DFT results

We ran DFT-PBEsol on InGaAlN3 (Cm, No. 8) (remark: doubtful) and found that its direction-averaged optical dielectric constant is 6.212 and its long-wavelength index of refraction (isotropic average) is 2.492.

When a nanosheet of ZrSSe (+1.5% biaxial strain in its plane) is calculated with GLLB-SC, the calculated band gap is 2.04 eV.

In the lab, CdTe (P63mc) shows a band gap of 1.47 eV (film, UV-Vis absorption). We ran DFT-PBE on wurtzite CdTe (P6_3mc, No. 186) and found that its calculated lowest direct band-gap energy E_dir is 0.646 eV.

When hcp Os is calculated with DFT-PBE, the N(E) within ~0.2 eV of EF is 0.599 states/eV per atom and the ⟨vF⟩ is 7.898 10⁵ m/s.

We ran DFT-r2SCAN on ordered WSe1.5Te0.5 (P3m1, No. 156) (+1% biaxial strain in the (0001) plane, other dimensions held) and found that its reciprocal of the direction-averaged inverse hole effective mass is 0.925 m_e.

Measurements on unstrained InSb (F-43m) find a volume of 33.98 Å³/atom (diffraction). We ran MACE-MPA-0 (machine-learned potential) on InSb (Pmmn, No. 59) (+0.5% biaxial strain in the (100) plane) and found that its volume is 28.4 Å^3/atom.

We ran PBE+D3(BJ) on tetragonal BiOBr and found that its reciprocal of the direction-averaged inverse hole effective mass is 1.036 m_e.

When Ti3PtSi4 (Pm) (+0.8% biaxial strain in the (001) plane) is calculated with DFT-PBEsol, the lattice parameter a is 4.967 Å, the length of lattice vector b is 3.747 Å, the lattice parameter c is 6.277 Å, the ρ is 6.414 g cm⁻³, the nearest-neighbor distance averaged over all atoms is 2.479 Å and the distance from silicon to the closest atom in its first coordination shell is 2.443 Å.

When Y2GaIn2As (Amm2, No. 38) is calculated with PET-MAD-S 1.6 (machine-learned potential), the shear modulus (VRH average) is 19.22 GPa, the Hill-averaged Young's modulus is 50.81 GPa, the isotropic Poisson ratio (VRH) is 0.322, the isotropic aggregate VP is 3.336 km s⁻¹, the polycrystalline shear wave velocity is 1.710 km s⁻¹ and the Debye temperature ΘD from the average sound velocity is 199.8 K.

We ran EAM (force field) on AgNiAl2 (R3m) (remark: doubtful: it relaxed to a cell whose proportions differ from the given one's by over 8%) and found that its K0 is 107 GPa.

We ran r²SCAN+rVV10 on ordered Sn0.5Ge0.5 (P6_3/mmc, No. 194) (remark: doubtful) and found that its DOS at the Fermi level is 0.441 states/eV per atom and its ⟨vF⟩ is 10.78 10⁵ m/s.

Measurements on unstrained BN (hexagonal, AA' stacking, P63/mmc) find a highest zone-centre phonon of 1366 cm⁻¹ (Raman spectroscopy). When wurtzite BN (+1% uniaxial strain along [1-100]) is calculated with DFT (LDA) (remark: without LO-TO splitting), the highest phonon wavenumber at q = 0 (without LO–TO splitting) is 1128 cm-1.